* Rb2PtS2 (space group Immm), -2.4% uniaxial strain along [100]: HSE06@PBE calculated Eg (direct) 3.023 eV
* trigonal Al₃NiPtRh (space group P3m1, trigonal): PBEsol density ρ 9.207 g cm⁻³, average nearest-neighbor distance 2.528 Å, unit cell dimension a 4.197 Å, c-axis length 5.175 Å, mean distance d_avg of the 14 nearest atoms from the Pt site 2.759 Å
* orthorhombic lithium nitridoferrate(III) (Li₃FeN₂) (space group Ibam, orthorhombic), [010] axis strained uniaxially by -1%: PBEsol volume per atom 9 Å3/atom
* cubic BaO₆SrTiZr (space group F-43m, cubic): SevenNet-l3i5+D3(BJ) (machine-learned potential) E_form -3.2 eV/atom
* hexagonal ordered W₀.₅Mo₀.₅Co₃ (space group P-6m2, hexagonal): PET-OMat-S (machine-learned potential) bulk modulus B 242 GPa
* cubic Co₄NbTi (space group F-43m, cubic), (110)-plane biaxial strain: +3%: revPBE DOS near EF (about ±0.2 eV) 1.614 states/eV per atom
* hexagonal N₅TaV₄ (space group P-6m2, hexagonal): PET-OMat-S (machine-learned potential) minimum optical phonon frequency ω_min at the Γ point (imaginary modes negative) 110.7 1/cm
* monoclinic Cu₂O₂Pb (space group C2/c, monoclinic), [001]–[010] shear strain: +2.25%: r2SCAN electron effective mass m* 0.41 m₀
* Sr3Ru2SnO9 (space group P4/mmm), -2% biaxial strain in the (110) plane: MACE-MPA-0 (machine-learned potential) volume per atom 13 Å3/atom
* monoclinic ordered Si₀.₅Ge₀.₅ (space group P2₁, monoclinic): GFN1-xTB (tight binding) volume per atom 21 Å3/atom
* monoclinic GeHf₂O₈Si (space group C2/m, monoclinic): LDA E_form -3.2 eV/atom
* monoclinic Co₂Rh₃Ru (space group C2/m, monoclinic), (001)-plane biaxial strain: +2.4%: PBEsol net spin moment 0.5 μB per atom
* tetragonal CdGe₂MgO₄ (space group P4mm, tetragonal): HSE06@PBE calculated energy band gap 1.3 eV
* hexagonal nickel monotelluride: PBE DOS near EF (about ±0.2 eV) 0.595 states/eV per atom, mean Fermi velocity ⟨vF⟩ 4.914 10⁵ m/s
* rhombohedral C₇HfTi₆ (space group R-3m, rhombohedral): PBE E_form -0.9 eV/atom
* simple cubic elemental tin: r²SCAN+D3(BJ) volume per atom 28 Å3/atom [experiment: Sn (I41/amd): volume 27.06 Å³/atom (298 K, diffraction)]
* tetragonal AgFeO₄Ta (space group P4₃22, tetragonal): PBE+U unit cell dimension a 6.584 Å, c-axis length 8.499 Å
* hexagonal AlGaIn₂S₆ (space group P-6m2, hexagonal): HSE06@PBE calculated energy band gap 1.0 eV
* rhombohedral CPtSiSn (space group R3m, rhombohedral): rev-vdW-DF2 volume per atom 15 Å3/atom
* trigonal CrMoN₂ (space group P-3m1, trigonal): BLYP DOS near EF (about ±0.2 eV) 0.736 states/eV per atom, mean Fermi velocity ⟨vF⟩ 4.038 10⁵ m/s, Hill shear modulus 197.3 GPa, modulus of elasticity (Hill average) 488.3 GPa, stiffness matrix element C11 518.1 GPa, stiffness matrix element C12 164.6 GPa
* monoclinic In₆Se₇ (space group P2₁/m, monoclinic), (100)-plane biaxial strain: -0.75%: PBEsol volume per atom 25 Å3/atom [experiment: unstrained In6Se7 (P21): volume 25.55 Å³/atom (diffraction)]
* rhombohedral Fe₁₆La₂V (space group R3m, rhombohedral): PBE calculated Eg sampled on the k-grid (possibly larger than the full-zone gap, set to 0 when less than 0.1 eV) 0.00 eV
* monoclinic FeRuSe₄ (space group P2/m, monoclinic): LDA minimum optical phonon frequency ω_min at the Γ point (imaginary modes negative) 138.4 1/cm
* Cd2SSe (space group P3m1), at 1.5 GPa: HSE06@PBE calculated energy band gap 1.7 eV
* monoclinic Ge₂N₈Si₃Sn (space group Pm, monoclinic): PET-OMat-S (machine-learned potential) minimum optical phonon frequency ω_min at the Γ point (imaginary modes negative) 96.43 1/cm
* orthorhombic Co₂MoTi₃ (space group Fmm2, orthorhombic), [100] axis strained uniaxially by +2%: EAM (force field) volume per atom 15 Å3/atom
* tetragonal As₂Cr₂Sr (space group I4/mmm, tetragonal), [001] axis strained uniaxially by +1.2%: PET-OMat-S (machine-learned potential) (remark: doubtful: it relaxed to a cell whose proportions differ from the given one's by over 8%) energy difference ΔE with respect to the unstrained lattice 0.392 meV atom⁻¹, tension-positive uniaxial stress 0.565 GPa
* trigonal carborundum (SiC) (space group P3m1, trigonal): PBEsol density ρ 3.221 g cm⁻³, average nearest-neighbor distance 1.803 Å, unit cell dimension a 2.724 Å, c-axis length 9.648 Å, mean distance d_avg of the 4 nearest atoms from the C site 1.690 Å [experiment: SiC (4-layer polytype, P63mc): density 3.2 g/cm³ (ceramic, sintered, mixed 4H/6H, powder with 1.69 wt% O)]
* monoclinic SSeSn (space group Cc, monoclinic), +1.6% strain along the [010] axis, no transverse cell relaxation: PBE0 calculated energy band gap 3.2 eV [experiment: SSeSn (alloy, P-3m1): band gap 1.59 eV (nanostructure, diffuse reflectance)]
* La2Au4AgAl (space group R-3m): PW91 DOS near EF (about ±0.2 eV) 0.498 states/eV per atom
* InGaN2 (space group Cm), +3% uniaxial strain along [100]: GLLB-SC calculated Eg (direct) 0.868 eV [experiment: In0.5Ga0.5N (alloy, wurtzite, P63mc): band gap 1.75 eV (film, 295 K, optical absorption)]
* CuInSe2 (space group P3m1), +2% biaxial strain in the (0001) plane: vdW-DF-cx volume per atom 26 Å3/atom [experiment: unstrained CuInSe2 (I-42d): volume 24.29 Å³/atom (diffraction)]